DFT results

[HISS] B19 MoRh (space group Pmma), ε_[010] = -1.2%, uniaxial: calculated bandgap energy = 0.00 eV; vs expt.: unstrained MoRh (phase not stated): band gap = 0 eV (a metal, no gap)
[HSE] hexagonal Ag3Al (space group P63/mmc): volume = 17.0 Å^3/atom
[HSE] monoclinic PbMg4Te3Se2 (space group C2/m): calculated bandgap energy = 1.59 eV
[GGA-PBEsol] tetragonal NaTbO2 (space group I41/amd), (001) biaxial strain, ε = -0.5%: volume = 13.6 Å^3/atom
[r²SCAN] CuGeP2 (space group I-42d), +2% biaxial strain in the (001) plane: lattice strain perpendicular to the (001) planes = -2.366 %
[HSE] monoclinic PdAuZn (space group Cm): lowest ω_opt(Γ) (< 0 if imaginary) = 69.62 cm⁻¹
[BEEF-vdW] orthorhombic YLuInF7 (space group Amm2): harmonic average of the effective mass of holes over crystal directions = 4.201 m_0
[GAM] orthorhombic HfZr2VN4 (space group Pmmm): enthalpy of formation = -0.83 eV per atom
[SOGGA11] tetragonal Ta4Au (space group I4/m): calculated bandgap energy = 0.00 eV
[GGA-PBEsol] trigonal AgCu3Al2 (space group P3m1): lowest ω_opt(Γ) (< 0 if imaginary) = 51.44 cm⁻¹, phonon resistivity ρph perpendicular to c at T = 300 K = 6.904 micro-ohm cm, phonon-induced electrical resistivity in the c direction at 300 K = 5.851 micro-ohm cm, electron-phonon coupling parameter = 0.304, electronic MFP λe (T = 300 K) = 15.11 nm
[r²SCAN] monoclinic K2HgBr4 (potassium tetrabromomercurate(II)) (space group C2/m): enthalpy of formation = -1.47 eV per atom; vs expt.: K2HgBr4 (phase not stated): formation enthalpy = -963.6 kJ/mol, or -1.427 eV/atom
[GGA-PBEsol] CaO3 (space group Aea2): lowest ω_opt(Γ) (< 0 if imaginary) = 89.90 cm⁻¹, one-third of the trace of the high-frequency dielectric tensor = 3.300, n∞ (orientational average) = 1.817
[GGA-PBEsol] monoclinic Cs2SrPb2Se4 (space group C2/m), (001) biaxial strain, ε = -0.5%: lowest ω_opt(Γ) (< 0 if imaginary) = 27.79 cm⁻¹
[r2SCAN+D3(BJ)] 1T-vanadium(IV) selenide, ε_[0001] = +1%, uniaxial: avg. transverse strain εT = -0.103 %
[HLE17] orthorhombic Li2CdI4 (space group Cmmm): calculated bandgap energy = 2.71 eV
[r²SCAN] tetragonal CaPdAlSi2 (space group I-4m2), (100) biaxial strain, ε = +2.4%: volume = 18.1 Å^3/atom
[SevenNet-l3i5 (machine-learned potential)] tetragonal BaCrNiAs2 (space group I-4m2), at 8 gigapascals (remark: doubtful: it relaxed to a cell whose proportions differ from the given one's by over 8%): lowest ω_opt(Γ) (< 0 if imaginary) = 90.30 cm⁻¹
[r²SCAN] LaAg2Al3 (space group P6/mmm): density of states within about 0.2 eV of the Fermi energy = 0.266 states/eV per atom, directionally averaged bare plasma frequency = 4.427 eV, unscreened plasma energy in the basal plane = 4.573 eV, bare c-axis plasma frequency ωp,c = 4.119 eV, mean ρ0 × λ over crystal directions = 18.88 10⁻¹⁶ Ω m², product of resistivity and electron mean free path in the ab plane = 17.30 10⁻¹⁶ Ω m²
[GW (G₀W₀@r2SCAN)] tetragonal Ga2SbP (space group P-4m2): calculated bandgap energy = 0.90 eV
[LDA] cubic Ca2PtPd (space group Fm-3m) (remark: doubtful): average vF = 5.338 10⁵ m/s
[LDA] Rh2O3(II)-type gallium sesquioxide, (100) biaxial strain, ε = -1%: calculated direct gap Eg,dir = 2.833 eV; vs expt.: unstrained Ga2O3 (β, C2/m): smallest direct gap = 4.9 eV (ARPES)
[vdW-DF-C09] CuAlS2 (space group P63/mmc): volume = 18.5 Å^3/atom; vs expt.: CuAlS2 (I-42d): volume = 18.38 Å³/atom (diffraction)
[GGA-PBEsol] tetragonal LaRu2GeP (space group I4mm): density of states within about 0.2 eV of the Fermi energy = 0.450 states/eV per atom, Voigt–Reuss–Hill shear modulus = 85.71 GPa, Hill-averaged Young's modulus = 213.4 GPa, second-order elastic constant C11 = 278.2 GPa, second-order elastic constant C12 = 118.0 GPa, second-order elastic constant C13 = 86.11 GPa
[WC] cubic AgLa (space group Pm-3m), lattice fixed to that of MgLa: density of states within about 0.2 eV of the Fermi energy = 1.108 states/eV per atom, average vF = 4.227 10⁵ m/s